{"formula": "monoclinic Zr₃O₃N₂", "sg": "Cm", "xc": "r2SCAN meta-GGA", "volume [Å³ per atom]": 14}
{"formula": "monoclinic Ag₃Mg₂PtO₆", "sg": "C2/m", "xc": "r2SCAN meta-GGA", "volume [Å³ per atom]": 12}
{"formula": "BaTm2O4", "sg": "Pnma", "xc": "r2SCAN meta-GGA", "volume [Å³ per atom]": 15}
{"formula": "trigonal WMo₂Se₂S₄", "sg": "P3m1", "xc": "r²SCAN+rVV10", "volume [Å³ per atom]": 19}
{"formula": "triclinic CuCo₂(PO₄)₂", "sg": "P1̄", "xc": "r²SCAN+U", "volume [Å³ per atom]": 11}
{"formula": "triclinic NH₄FeBr₃", "sg": "P1", "xc": "r²SCAN+U+rVV10", "volume [Å³ per atom]": 16}
{"formula": "rhombohedral Cs₃In₂Cl₉", "sg": "R3̄c", "xc": "r²SCAN+rVV10", "volume [Å³ per atom]": 30, "lab value": "volume = 30.47 Å³/atom (diffraction)"}
{"formula": "cubic Si₇C", "sg": "P4̄3m", "xc": "r2SCAN meta-GGA", "volume [Å³ per atom]": 17}
{"formula": "orthorhombic lithium manganese dioxide", "sg": "Pmmn", "xc": "r²SCAN+U", "volume [Å³ per atom]": 9, "lab value": "volume = 9.17 Å³/atom (diffraction)"}
{"formula": "PbZrO3", "sg": "Imma", "xc": "r2SCAN meta-GGA", "volume [Å³ per atom]": 14, "lab value": "PbZrO3 (Pbam): volume = 14.27 Å³/atom (100 K, diffraction)"}
{"formula": "monazite-type lanthanum orthoarsenate", "sg": "P2₁/c", "xc": "r2SCAN meta-GGA", "volume [Å³ per atom]": 14}
{"formula": "orthorhombic Mg₃Sn₂O₇", "sg": "Cmc2₁", "xc": "r2SCAN meta-GGA", "volume [Å³ per atom]": 11}